First-principles data

tetragonal Pd3LaSi (#99) was studied in MACE-MPA-0 (machine-learned potential), where its formation energy equals -0.88 eV per atom. Within r2SCAN, EuInAlGe2 (P3m1) is found to have a bulk modulus of 56 GPa. Within PET-OMAD-S (machine-learned potential), tetragonal SnZn2Ti (#123) is found to have a bulk modulus of 102 GPa. Within r2SCAN+D3(BJ)-ATM, cubic NbScO4 (#216) is found to have a formation energy of -3.10 eV per atom. Mo2IrRh (P4/mmm) was studied in AM05, where its lowest optical phonon at the zone centre (negative if imaginary) equals 126.1 cm⁻¹. KLuS2 (R-3m) was studied in PBEsol (remark: without LO-TO splitting), where its highest zone-center phonon frequency equals 281 cm⁻¹. As measured, it has a highest zone-centre phonon of 287 cm⁻¹ (single crystal, 300 K, Raman). trigonal SnZn2S2Se (#156) was studied in r2SCAN (remark: doubtful: the cell is unstable against strain in DFT), where its shear modulus (Hill average) equals 12.08 GPa, its Young's modulus (Hill average) equals 31.35 GPa, its elastic constant C11 equals 111.7 GPa, its elastic constant C12 equals 55.86 GPa, its elastic constant C13 equals 4.81 GPa and its elastic constant C33 equals 11.58 GPa. Within HSE06, InAl3SbAs3 (P3m1) (-3% biaxial strain in the (10-10) plane) (remark: without LO-TO splitting) is found to have a highest zone-center phonon frequency of 395 cm⁻¹.